Simulation summary

CdAl2SiN4 (Pmn21, no. 31) by r2SCAN+rVV10 -> volume 11.1 Å³ per atom
SrOs2O6 (P-31m), temperature: 300, grain: 50 by r²SCAN -> share of the heat-carrying phonons' scattering that is by four-phonon collisions at 300 K by the Boltzmann equation in r2SCAN 5.9 %, free path beyond which half of the heat is carried at 300 K by the Boltzmann equation in r2SCAN 27.6 nm, share of the lattice thermal conductivity in r2SCAN at 300 K that is left in grains of 50 nm 60 %
ordered Ga0.2Al0.8N (P3m1, no. 156) by r²SCAN -> formation energy -1.41 eV per atom
Ge4MoO11 (P-1, no. 2) by PBEsol -> bulk modulus 180 GPa
Ag2Zn2Se3 (silver zinc selenide) (I-4m2, no. 119) by r2SCAN+rVV10 -> bulk modulus 68 GPa
ordered Cd0.5Zn0.5Sb2 (P212121, no. 19) by r²SCAN -> formation energy -0.07 eV per atom
K2AuP (potassium gold phosphide) (Cmcm, no. 63) by r²SCAN -> volume 28.0 Å³ per atom; vs experiment: volume 27.90 Å³/atom (diffraction)
(100) G-phase MnAl12 surface by r²SCAN -> surface energy 1.21 J/m²
Ni2GaSi2 (nickel gallium silicide) (P63/mmc, no. 194) by r²SCAN -> volume 13.4 Å³ per atom
Ni2Co3O9 (P-1) by r²SCAN -> shear modulus 114 GPa, Young's modulus 293 GPa
intermetallic Ca7MgPd (F-43m, no. 216) by r2SCAN, from the optical spectrum -> plasma energy of the free electrons 3.28 eV
GaAl11O17 (gallium aluminum oxide) (P63/mmc, no. 194) by r²SCAN -> bulk modulus 169 GPa